With HSE06, we obtain for Se substituting for In in In2S3 (space group R-3c) (25% Se) a calculated maximum bandgap in the neighbourhood of the Fermi energy of 1.448 eV and a calculated energy separation between the highest filled and lowest empty states of 0.000 eV. Experimentally, undoped In2S3 (I41/amd) has a band gap of 2.12 eV (powder, optical characterisation).

Calculations on Ge on the Si site (GeSi) (site 2 of 3) in ZnSi$_3$O$_7$ (space group Cc, no. 9) (sublattice concentration 1/12) with PBEsol (remark: doubtful: the cell isn't fully relaxed) yield a calculated maximum bandgap in the neighbourhood of the Fermi energy of 3.856 eV and a calculated energy separation between the highest filled and lowest empty states of 3.856 eV.

Calculations on Ba$_2$AuO$_2$Cl (space group R$\bar{3}$m, no. 166) with HSE06 yield a calculated maximum bandgap in the neighbourhood of the Fermi energy of 3.635 eV and a calculated energy separation between the highest filled and lowest empty states of 3.635 eV.

With HSE06, we obtain for a neutral Sr monovacancy (VSr) in Sr$_2$PtH$_4$ (space group I4/mmm, no. 139) (supercell size: 35 atoms) a calculated maximum bandgap in the neighbourhood of the Fermi energy of 1.358 eV and a calculated energy separation between the highest filled and lowest empty states of 1.358 eV.

Calculations on Au on the Zn site (AuZn) (site 1 of 2) in Cd$_2$Zn$_3$Se$_5$ (space group I$\bar{4}$m2, no. 119) (sublattice concentration 1/9) with HSE06 yield a calculated maximum bandgap in the neighbourhood of the Fermi energy of 1.271 eV and a calculated energy separation between the highest filled and lowest empty states of 0.000 eV.

Calculations on Cu on the Cd site (CuCd) in CdZn$_3$O$_4$ (space group Pmn2$_1$, no. 31) (sublattice concentration 1/4) with HSE06 yield a calculated maximum bandgap in the neighbourhood of the Fermi energy of 2.047 eV, a calculated energy separation between the highest filled and lowest empty states of 2.047 eV, a total spin moment m$_s$ of the cell of 1 Bohr magnetons and a largest on-site spin moment of 0.781 Bohr magnetons. Measurements on CdZn3O4 (alloy, P63mc) find a band gap of 2.46 eV (film, near-band-edge luminescence).

Calculations on a neutral S antisite on the Pt site (SPt) in HfPtS$_4$ (space group P$\bar{3}$m1, no. 164) (supercell size: 24 atoms) with HSE06+D3(BJ) (remark: doubtful) yield a calculated maximum bandgap in the neighbourhood of the Fermi energy of 0.559 eV.

Calculations on Na substituting for Sr in SrAg2S2 (space group Fddd) (1 in 6) with r²SCAN+rVV10 yield a calculated maximum bandgap in the neighbourhood of the Fermi energy of 2.234 eV and a calculated energy separation between the highest filled and lowest empty states of 0.000 eV.

With HSE06, we obtain for Ag on the Zn site (AgZn) (site 3 of 3) in Zn$_3$PBrI$_2$ (space group Pm, no. 6) (sublattice concentration 1/12) a calculated maximum bandgap in the neighbourhood of the Fermi energy of 1.900 eV and a calculated energy separation between the highest filled and lowest empty states of 0.000 eV.

Calculations on Ca$_2$Rh$_3$AgO$_8$ (space group R3m, no. 160) with PBEsol yield a calculated maximum bandgap in the neighbourhood of the Fermi energy of 0.682 eV and a calculated energy separation between the highest filled and lowest empty states of 0.168 eV.

With GW (G0W0 from HSE06), we obtain for Li3AlGa2O6 (space group Cm) a calculated maximum bandgap in the neighbourhood of the Fermi energy of 3.980 eV and a calculated energy separation between the highest filled and lowest empty states of 3.980 eV.

With LDA, we obtain for As substituting for S in a sheet of ZrS2 (1 in 24) a calculated maximum bandgap in the neighbourhood of the Fermi energy of 0.830 eV and a calculated energy separation between the highest filled and lowest empty states of 0.000 eV.

Calculations on P on the S site (PS) (site 1 of 3) in Cu$_2$GeS$_3$ (space group Fdd2, no. 43) (sublattice concentration 1/12) with HSE06 yield a calculated maximum bandgap in the neighbourhood of the Fermi energy of 0.529 eV and a calculated energy separation between the highest filled and lowest empty states of 0.000 eV. Experimentally, undoped Cu2GeS3 (Cc) has a band gap of 1.59 eV (exciton photoluminescence).

With M08-HX, we obtain for Pb on the P site (PbP) (site 1 of 2) in CaP (space group P$\bar{6}$2m, no. 189) (sublattice concentration 1/18) (remark: doubtful) a calculated maximum bandgap in the neighbourhood of the Fermi energy of 2.101 eV, a calculated energy separation between the highest filled and lowest empty states of 2.101 eV and a total spin moment m$_s$ of the cell of 1 Bohr magnetons.

Calculations on a neutral H interstitial in RbLiTe (space group P4/nmm) (48-atom cell) with HISS yield a calculated maximum bandgap in the neighbourhood of the Fermi energy of 2.042 eV, a calculated energy separation between the highest filled and lowest empty states of 1.367 eV, a total spin moment m$_s$ of the cell of 1 Bohr magnetons and a largest on-site spin moment of 0.721 Bohr magnetons.

Calculations on Sb on the Te site (SbTe) (next to 6 Pb) in Pb$_3$SnSeTe$_3$ (space group P4mm, no. 99) (sublattice concentration 1/12) with HSE06 yield a calculated maximum bandgap in the neighbourhood of the Fermi energy of 0.284 eV and a calculated energy separation between the highest filled and lowest empty states of 0.000 eV.